| Compound | Space group | System | Functional | Remark | Atomic volume [Å³/atom] | experimental value |
|---|---|---|---|---|---|---|
| YSc3GaN5 | Cm | - | DFT-PBE | - | 12.0 | - |
| GaAl2BN4 | Pm | P = 12 GPa | PET-OMat-S (machine-learned potential) | - | 9.2 | - |
| HfGeO4 | P-4m2 | - | SevenNet-0 (machine-learned potential) | - | 10.9 | HfGeO4 (I41/a): volume 10.34 Å³/atom (diffraction) |
| In4Al3GaO12 | R3 | - | SevenNet-l3i5 (machine-learned potential) | - | 10.8 | - |
| K4OI2 | I4/mmm | +2% equibiaxial strain in (100) | PET-OMat-S+D3(BJ) (machine-learned potential) | - | 35.2 | - |
| chalcopyrite AgGaS2 | I-42d | - | DFT (LDA) | - | 20.6 | volume 21.30 Å³/atom (diffraction) |
| W2Mo5N7 | P-6m2 | -2.25% equibiaxial strain in (0001) | DFT-PBE | - | 10.0 | - |
| Ge2SiC | R3m | P = 8 GPa | DFT-PBEsol | - | 14.2 | - |
| SrCo2As2 | I4/mmm | - | MACE-MPA-0 (machine-learned potential) | - | 18.4 | - |
| magnetite (Fe3O4) | Fd-3m | - | DFT-PBE | not the ground state | 11.0 | volume 10.50 Å³/atom (diffraction) |
| Cd2ZnSe3 | I-4m2 | - | DFT-PBEsol | - | 26.2 | - |
| trigonal Se | P3221 | -3.6% equibiaxial strain in (10-10) | vdW-DF-cx | - | 23.8 | unstrained Se (P3221): volume 27.10 Å³/atom (diffraction) |
| Ag | Fm-3m | P = 12 GPa | DFT-PBE | - | 16.2 | Ag (Fm-3m) at ambient pressure: volume 17.06 Å³/atom (diffraction) |
| B1 AgCl | - | P = 4 GPa | GFN1-xTB (tight binding) | - | 20.6 | AgCl (Fm-3m) at ambient pressure: volume 21.33 Å³/atom (diffraction) |
| xenotime YPO4 | I41/amd | - | MACE-MPA-0 (machine-learned potential) | - | 12.4 | volume 11.90 Å³/atom (diffraction) |
| W3Mo2 | C2/m | -2% biaxial strain in the (010) plane | PET-OMAD-S (machine-learned potential) | - | 15.3 | - |
| rutile SnO2 | - | +1.2% equibiaxial strain in (110) | LAK | - | 12.5 | unstrained SnO2 (P42/mnm): volume 11.91 Å³/atom (diffraction) |
| ScSnSe2I | I-4m2 | +2% [001] uniaxial strain | PET-OMAD-S (machine-learned potential) | - | 32.6 | - |
| Ga4PAs3 | Fmm2 | - | DFT-PBE | - | 23.3 | - |
| In2Cu | Fm-3m | +0.8% uniaxial strain along [001] | DFT-PBEsol | - | 20.5 | - |
| ScTlS2 | P63/mmc | - | TPSS | - | 23.1 | - |
| Ta2VC3 | P-6 | - | r2SCAN+rVV10 | - | 11.1 | - |
| theta-Ni2Si | P63/mmc | - | DFT-PBE | - | 11.1 | volume 10.51 Å³/atom (diffraction) |
| SrAl4 | I4/mmm | +3% [001] uniaxial strain | DFT-PBE | - | 22.7 | - |